Computed values

revPBE predicts that Ti2VWMn4 (space group No. 166) has a density of states within about 0.2 eV of the Fermi level of 0.544 states/eV per atom, a spin polarisation near the Fermi level of -29.86 % and a largest spin moment on one atom of 0.282 μB.
rigid-ion Morse (force field) predicts that Mg3ZnO4 (space group No. 221) has a bulk modulus of 173 GPa.
GGA-PBE gives yttrium monotelluride (space group No. 187) (+2.25% biaxial strain in (0001), no Poisson relaxation) (remark: without LO-TO splitting) a highest zone-center phonon of 157 cm-1.
GGA-PBEsol gives palladium diselenide (space group No. 205) a volume of 19.4 Å³/atom. Measurements on PdSe2 (Pbca) find a volume of 21.20 Å³/atom (diffraction).
r²SCAN predicts that Sn2CGe (space group No. 160) (+2% strain applied along the [1-100] axis) has a density of states within about 0.2 eV of the Fermi level of 0.157 states/eV per atom and a mean Fermi velocity of 4.278 10⁵ m/s.
r²SCAN predicts that Rb3ScV2O8 (space group No. 164) has a largest spin moment on one atom of 0.000 μB.
GGA-PBEsol predicts that CsHClF (space group No. 46) has a lowest optical phonon at the zone centre (negative if imaginary) of 36.16 cm⁻¹, a mean electronic relative permittivity of 2.373 and a long-wavelength refractive index (mean over directions) of 1.540.
GGA-PBE predicts that HfNb2V3N6 (space group No. 156) (+2% strain applied along the [11-20] axis) has a computed band gap of 0.00 eV.
GGA-PBE predicts that rutile VO2 (space group P42/mnm) has a density of states within about 0.2 eV of the Fermi level of 0.509 states/eV per atom, a spin polarisation near the Fermi level of 96.29 % and a largest spin moment on one atom of 0.833 μB.
GGA-PBE gives magnesium tin nitride (space group No. 160) (remark: without LO-TO splitting) a highest zone-center phonon of 649 cm-1.
GFN1-xTB (tight binding) predicts that InGa2N3 (space group No. 36) (-1.5% strain along the [100] axis, no transverse cell relaxation) has an energy relative to the unstrained cell of 1.563 meV/atom and a uniaxial stress, positive in tension of -2.389 GPa.
GGA-PBE gives Cu3Al5 (space group No. 6) (+2% strain along the [100] axis, no transverse cell relaxation) a density of states within about 0.2 eV of the Fermi level of 0.315 states/eV per atom and a uniaxial stress, positive in tension of 3.115 GPa.
GW (G0W0 from PBE) predicts that ScSb3Se3Te3 (space group R3m) (remark: doubtful: the step to a band edge, which was taken from another method's bands, may not hold here) has a computed smallest direct gap of 0.489 eV.
LDA predicts that TaPt2Si3 (space group No. 26) has a volume of 14.9 Å³/atom.
GGA-PBE predicts that a two-dimensional (2D) nanosheet of AuCuO4Cl2 has an electron affinity of 5.96 eV.
r²SCAN gives NbCoCu (space group No. 74) (remark: doubtful: the cells may be in different spin or electronic states, so their differences needn't come from the stated change) a volume of 13.3 Å³/atom.
GGA-PBE gives Ag3Cu2PdSn2 (space group No. 160) (remark: doubtful: it includes the strain energy of another functional's geometry) a formation energy of 0.02 eV/atom.
GGA-PBEsol predicts that ZrTi3O8 (space group No. 10) has a volume of 10.9 Å³/atom.
GGA-PBE predicts that cubic zirconium(III) nitride has an elastic constant C44 of 117.9 GPa, a Poisson's ratio (Hill average) of 0.253, a longitudinal speed of sound in a polycrystal of 7.909 km/s, a transverse speed of sound in a polycrystal of 4.550 km/s and an elastic Debye temperature of 653.6 K. Experiment gives it a C44 of 138 GPa (295 K, neutron scattering), a Poisson's ratio of 0.25 and a Debye temperature of 515 K (calorimetric).
rigid-ion Morse (force field) predicts that Ge3SiO8 (space group No. 148) has a volume of 8.7 Å³/atom.
r²SCAN gives CoPtPd (space group No. 156) a magnetic moment of 0.89 μB/atom.
PET-OMAD-S+D3(BJ) (machine-learned potential) predicts that Mo4S3Se4Te (space group No. 6) (remark: without LO-TO splitting) has a highest zone-center phonon of 428 cm-1.
GGA-PBE predicts that AuAg3 (space group Cmmm) has a lattice constant a of 5.879 Å, a lattice constant b of 8.341 Å, a lattice constant c of 2.908 Å, a density of 12.13 g/cm³, a mean distance to the nearest neighbour of 2.908 Å and a shortest distance from Ag to its first shell of neighbours of 2.908 Å.
GGA-PBE gives CaSrTi2O6 (space group No. 25) (in the unit cell of CaSrHf2O6) (remark: doubtful) a hole mass (harmonic mean over directions) of 1.823 m_e.